NaBiTe2 [#141]
functional: HSE06
calculated smallest direct gap: 0.781 eV

MgZnSnSe4 [I-4]
functional: PET-MAD-S 1.6 (machine-learned potential)
energy of formation: -0.82 eV/atom

WMoO6, 2D form
functional: GGA-PBEsol
remark: doubtful
electron affinity: 6.99 eV

In4Ga3N3Sb4 [#8], external pressure of 1.5 GPa
functional: r²SCAN
lattice constant a: 17.51 Å
lattice constant b: 3.990 Å
lattice constant c: 9.766 Å
density: 6.351 g/cm³
mean distance to the nearest neighbour: 2.283 Å
mean distance from the N site to its 4 nearest neighbours: 2.203 Å

ScInN2 [P4/mmm], -0.5% uniaxial strain along [110]
functional: LDA
energy relative to the unstrained cell: 0.267 meV/atom
uniaxial stress, positive in tension: -1.475 GPa

rock-salt VC [Fm-3m]
functional: GGA-PBE
remark: without LO-TO splitting
top optical phonon: 541 cm-1

CdZn3S2Se2 [#160]
functional: r2SCAN+D3(BJ)
volume: 22.2 Å³/atom

Sb2O3 [#164]
functional: GGA-PBE
volume: 14.9 Å³/atom
experiment: Sb2O3 (Fd-3m): volume = 17.17 Å³/atom (diffraction)

HfTe2 [#164]
functional: GGA-PBEsol
density of states within about 0.2 eV of the Fermi level: 0.309 states/eV per atom

YNbO4 [#115], external pressure of 2 GPa
functional: PET-MAD-S 1.6 (machine-learned potential)
volume: 11.3 Å³/atom
experiment: YNbO4 (C2/c) at ambient pressure: volume = 12.36 Å³/atom (diffraction)

Sc3Ga2N5 [C2/m], -0.75% biaxial strain in the (001) plane
functional: MACE-MPA-0+D3(BJ) (machine-learned potential)
energy relative to the unstrained cell: 1.600 meV/atom
mean in-plane stress, positive in tension: -3.302 GPa

Li3V3S5Se [Cm]
functional: GGA-PBEsol
density of states within about 0.4 eV of the Fermi level: 0.480 states/eV per atom

TiSn3S4Se4 [#12], +1.2% uniaxial strain parallel to [001]
functional: r²SCAN
energy relative to the unstrained cell: 0.803 meV/atom
uniaxial stress, positive in tension: 0.932 GPa

BaZnF4 [#36], under uniaxial strain of +1% in the [100] direction, other dimensions fixed
functional: r²SCAN
energy relative to the unstrained cell: 0.615 meV/atom
uniaxial stress, positive in tension: 1.323 GPa

KCoO2 [#67], (110) in-plane biaxial strain of +2%, no out-of-plane cell relaxation
functional: GGA-PBEsol
remark: doubtful
hole mass (harmonic mean over directions): 1.089 m_e

Ni3Fe [#59], (001) in-plane biaxial strain of +3%, no out-of-plane cell relaxation
functional: EAM (force field)
energy relative to the unstrained cell: 23.01 meV/atom
mean in-plane stress, positive in tension: 10.33 GPa

GeBi2STe3, 2D form
functional: LAK
remark: doubtful
ionization energy: 5.28 eV

Dy7Fe4Sn13 [P4/m]
functional: GGA-PBE
lattice constant a: 11.23 Å
lattice constant c: 4.489 Å

CuO [#131]
functional: LDA
volume: 10.3 Å³/atom
experiment: CuO (C2/c): volume = 10.13 Å³/atom (diffraction)

Ga3PSb2 [#156]
functional: r²SCAN
energy of formation: -0.25 eV/atom

TiMoS3Se [#156]
functional: PBE+D3(BJ)
remark: doubtful
density of states within about 0.2 eV of the Fermi level: 0.183 states/eV per atom

Mg4SnSiO8 [F-43m]
functional: SevenNet-0+D3(BJ) (machine-learned potential)
volume: 10.5 Å³/atom

antiperovskite Ca3SnO [Pm-3m], on the lattice of Ca3PbO
functional: HSE06
calculated smallest direct gap: 0.463 eV

LuYO3 [P3m1]
functional: AM05
calculated smallest direct gap: 4.215 eV